First-principles data

Formula; Space group; Case; Method; Result; experimental value
strontium carbide-II; -; -; r2SCAN+rVV10, harmonic; "r2SCAN frequency of the lowest optical mode at Γ (negative values denote imaginary frequencies) 67 cm^-1; highest Γ-point phonon frequency without LO-TO splitting (r2SCAN) 1914 cm^-1; DFT (r2SCAN) frequency of the lowest-lying period-doubling lattice mode (imaginary taken as negative) 44 cm^-1; frequency of the most unstable phonon mode from r2SCAN (negative, or 0 if all modes are stable) 0 cm^-1; upper limit of the r2SCAN phonon spectrum 1916 cm^-1; average phonon frequency (r2SCAN) 385 cm^-1"; SrC2 (I4/mmm): highest zone-centre phonon 1850 cm⁻¹ (powder)
La3Cr2N6; I4/mmm; double counting: fixed, bands: r2scan, kelvin: 600; r2SCAN+DMFT at 600 K with a fixed double counting; magnetic-ion character at the poorer band edge in DMFT, set to 0 if gapless or if a wide band determines the gap 0.00 %; -